First-principles data

## CuHg$_2$GaSe$_4$ (space group I$\bar{4}$2m, No. 121)
r2SCAN+rVV10 results
cell volume per atom: 25.0 Å³/atom

## NiSn(BO$_3$)$_2$(01$\bar{1}$2) surface (space group R$\bar{3}$, No. 148)
r2SCAN+U results
surface energy: 1.17 J/m2

## Y2Ge2O7 (space group P41212)
HSEsol results
cell volume per atom: 12.8 Å³/atom
experiment: volume = 13.01 Å³/atom (295 K, diffraction)

## rhombohedral VWMnCo9 (space group R3m)
r²SCAN results
D$_{calc}$: 9.97 g cm⁻³
E$_{hull}$ (compound itself excluded from the hull): 152 meV/atom
E$_{coh}$ per atom: 4.79 eV per atom
DOS at the Fermi level: 0.75 per eV per atom

## Ca$_3$Ti$_2$O$_7$ (space group I4/mmm, No. 139)
r²SCAN results
bulk elastic modulus: 167 GPa

## Ni2GaS3 (space group Cc), (001) surface, no spin
GGA-PBEsol results
surface energy: 0.52 J/m2

## Cu2HfIn (space group Fm-3m)
r²SCAN results
D$_{calc}$: 10.94 g cm⁻³
E$_{hull}$ (compound itself excluded from the hull): -10 meV/atom
E$_{coh}$ per atom: 4.37 eV per atom
DOS at the Fermi level: 0.30 per eV per atom

## sulvanite-type copper tantalum selenide
DD-r2SCANH with spin-orbit coupling results
offset of the lowest direct gap above the band gap computed with DD-r²SCANH: 0.54 eV

## Ca$_3$Fe$_2$Re$_2$O$_{12}$ (space group P1, No. 1)
r2SCAN+U results
cell volume per atom: 11.9 Å³/atom

## NdCuOTe (space group P4/nmm, No. 129)
HSE06 results
remark: 4f levels left out
calculated min. direct gap: 2.60 eV

## Sc$_3$ZrO (space group Cm, No. 8)
r²SCAN results
hyperbolic bandwidth: 0.00 eV
CIELAB chroma C*$_{ab}$: 2
CIELAB L*: 77
CIELAB red–green component: -1
yellowness (b*): 1
minimum plasma energy over polarizations: 0.90 eV

## ZnN$_4$H$_8$Cl$_2$ (space group C2/m, No. 12)
r2SCAN+rVV10 results
D$_{calc}$: 2.42 g cm⁻³
E$_{hull}$ (compound itself excluded from the hull): 150 meV/atom
E$_{coh}$ per atom: 3.30 eV per atom